Ga2AlAs3 (C2221, orthorhombic) by DFT (PBEsol) (remark: doubtful) → mean high-frequency relative permittivity 12.16, average κL at room temperature 26.94 W/m-K, mean κ_lat of the monoisotopic crystal at room temperature 27.23 W/m-K, long-wavelength refractive index n∞ averaged over polarisation directions 3.487
SrAl2S4 (I422), -0.8% biaxial strain in the (110) plane by DFT (r2SCAN) → ΔE vs. the undeformed cell 0.960 meV/atom, average in-plane normal stress (+ tensile, − compressive) -0.826 GPa
KHClI (Pm, monoclinic) by DFT (r2SCAN) → mean high-frequency relative permittivity 2.401, long-wavelength refractive index n∞ averaged over polarisation directions 1.550
ordered Sc0.5Ga0.5N (R3m, rhombohedral) by DFT (r2SCAN) (remark: without LO-TO splitting) → highest Γ-point phonon frequency 707 cm^-1
ordered Zr0.25Ti0.75S2 (R-3m, rhombohedral) by GFN1-xTB (tight binding) → θD from elastic constants 266.8 K
Sr2ZnGa3Al4 (P-4m2) by HISS → volume per atom 21.0 Å3/atom
ordered In0.4Ga0.6As0.2P0.8 (Imm2, orthorhombic) by DFT (PBEsol) → softest optical mode frequency at q = 0 (negative if unstable) 50.76 cm^-1, average κL at room temperature 23.18 W/m-K, mean κ_lat of the monoisotopic crystal at room temperature 23.60 W/m-K
HfRuCoAl (F-43m) by DFT (PBEsol) → ν (Hill average) 0.275, longitudinal sound speed in the polycrystalline material 5.683 km s⁻¹, S-wave velocity of the polycrystalline material 3.168 km s⁻¹, θD from elastic constants 434.7 K
In5AlP4Sb2 (P3m1, trigonal) by DFT (r2SCAN) (remark: without LO-TO splitting) → highest Γ-point phonon frequency 423 cm^-1
CoCuPd8 (Cmmm, orthorhombic), at 3 GPa by EAM (force field) → volume per atom 13.9 Å3/atom
Ga3Al4N7 (R3m, rhombohedral) by DFT (r2SCAN) → calculated energy band gap 3.15 eV
Hf2ZrCu (P4/mmm, tetragonal) by DFT-LDA → DOS within ~0.2 eV of EF 0.801 states/eV per atom, avg. Fermi velocity vF 2.787 10⁵ m/s
ordered Ga0.5Al0.5N (Pmn21, orthorhombic), -1.5% isotropic strain within the (001) plane by DFT (PBEsol) → ΔE vs. the undeformed cell 7.440 meV/atom, average in-plane normal stress (+ tensile, − compressive) -7.014 GPa
GaBr2I (P-1), at 4 GPa by HSE06+D3 → volume per atom 29.0 Å3/atom
low cristobalite (SiO2), +1% isotropic strain within the (001) plane by hybrid DFT (HSE06) → volume per atom 15.6 Å3/atom; vs lab value: unstrained SiO2 (P41212): volume 14.11 Å³/atom (10 K, diffraction)
cristobalite-type AlPO4 (I-4, tetragonal), +1.5% [100] uniaxial strain by N12-SX → calculated direct band gap 7.642 eV, ΔE vs. the undeformed cell 0.131 meV/atom, stress along the uniaxial loading direction (positive for tension) 0.763 GPa
AuGeP (P3m1) by DFT (r2SCAN) → DOS within ~0.2 eV of EF 0.349 states/eV per atom, avg. Fermi velocity vF 10.51 10⁵ m/s, Hill-averaged shear modulus GH 30.68 GPa, E_VRH 83.79 GPa, C11 152.1 GPa, C12 67.40 GPa
Zr4CdGa (I422, tetragonal), uniaxially strained by +2% along [110], zero transverse strain by MACE-MPA-0 (machine-learned potential) → softest optical mode frequency at q = 0 (negative if unstable) 44.64 cm^-1
Sr3CaS3O (Amm2) by DFT (r2SCAN) → average distance from S to its 6 nearest neighbors 2.950 angstrom
ordered Hf0.5Zr0.5Al (Amm2, orthorhombic) by hybrid DFT (HSE06) → DOS within ~0.2 eV of EF 0.466 states/eV per atom, avg. Fermi velocity vF 5.834 10⁵ m/s
ordered ZnS0.25Se0.75 (Cm, monoclinic), -1.5% isotropic strain within the (001) plane by DFT (r2SCAN) (remark: without LO-TO splitting) → highest Γ-point phonon frequency 310 cm^-1
ordered Y2Hf0.5Zr0.5N3 (C2/m, monoclinic) by hybrid DFT (HSE06) → calculated energy band gap 0.00 eV
Ti4V2CN (P-3m1, trigonal) by AM05 → DOS within ~0.2 eV of EF 1.170 states/eV per atom
t-Se, -2% isotropic strain within the (0001) plane by rev-vdW-DF2 → volume per atom 24.6 Å3/atom; vs lab value: unstrained Se (P3221): volume 27.10 Å³/atom (diffraction)